First-principles data

* tetragonal La-Ru-Zn compound La₃RuZn₂ (space group P4/mmm, #123), -2.4% biaxial strain in (001), no Poisson relaxation: HSE06 calculated band gap 0.00 eV
* cubic lithium scandium nickel silicide (LiScNiSi) (space group F4̄3m, #216): PBEsol mean electron effective mass 0.93 electron masses
* monoclinic Cu₂SiTe₃ (space group Cm, #8): BEEF-vdW density of states within about 0.4 eV of the Fermi level 0.218 states/eV per atom
* Be2CdSSe2 (space group Cmc21): PBEsol hole mass (harmonic mean over directions) 0.462 m_e, shear modulus (Hill average) 37.11 GPa, Young's modulus (Hill average) 95.20 GPa, Poisson's ratio (Hill average) 0.283, longitudinal speed of sound in a polycrystal 5.111 km/s
* WRuAl2 (space group I4/mmm): r2SCAN volume 14.6 Å³ per atom
* orthorhombic BiSbO₃ (space group Pna2₁, #33): LDA hole mass (harmonic mean over directions) 1.171 m_e
* rock-salt barium oxide (space group Fm3̄m, #225), under uniaxial strain of +1.6% in the [001] direction: r2SCAN calculated band gap 2.34 eV [measured: unstrained BaO (rocksalt, Fm-3m): band gap 4.0 eV]
* orthorhombic hafnium zirconium titanium nitride (HfZr₂TiN₂) (space group Amm2, #38): N12 density of states within about 0.4 eV of the Fermi level 0.506 states/eV per atom
* ThCr2Si2-type LaNi₂As₂, +1.5% (001) biaxial strain: r2SCAN lattice constant a 4.175 Å, lattice constant c 9.970 Å, density 7.760 g/cm³, mean distance to the nearest neighbour 2.546 Å, shortest distance from Ni to its first shell of neighbours 2.370 Å, longest distance from Ni to its first shell of neighbours 2.370 Å [measured: unstrained LaNi2As2 (tetragonal ThCr2Si2-type, I4/mmm): c = 9.93 Å (diffraction)]
* rhombohedral mercury hafnium fluoride (HgHfF₆) (space group R3̄, #148): PBEsol (remark: doubtful) hole mass (harmonic mean over directions) 1.158 m_e, Poisson's ratio (Hill average) 0.031, longitudinal speed of sound in a polycrystal 1.636 km/s
* orthorhombic gallium(III) oxide (Ga₂O₃) (space group Pbcn, #60), +2% [001] uniaxial strain, lateral dimensions fixed: HSE06 calculated smallest direct gap 4.244 eV, energy relative to the unstrained cell 4.298 meV/atom, uniaxial stress, positive in tension 7.066 GPa [measured: unstrained Ga2O3 (β, C2/m): smallest direct gap 4.9 eV (ARPES)]
* monoclinic Mg₄GeSe₃S₂ (space group Cm, #8): PBEsol (remark: doubtful) mean electronic relative permittivity 10.78, long-wavelength refractive index (mean over directions) 3.284
* tetragonal Sc-Co-Al compound ScCoAl₅ (space group P4/mmm, #123): r2SCAN resistivity at 300 K 10.8 μΩ cm
* monoclinic Ca₄SOF₄ (space group C2/m, #12): HISS calculated smallest direct gap 6.085 eV
* trigonal tantalum zirconium carbide (TaZrC) (space group P3m1, #156): PBEsol resistivity times mean free path, ρλ (in the basal plane) 8.284 10⁻¹⁶ Ω m², resistivity times mean free path, ρλ (along c) 9.850 10⁻¹⁶ Ω m²
* monoclinic Ta-Nb compound TaNb₅ (space group C2/m, #12): PET-MAD-S 1.6 (machine-learned potential) bulk modulus 109 GPa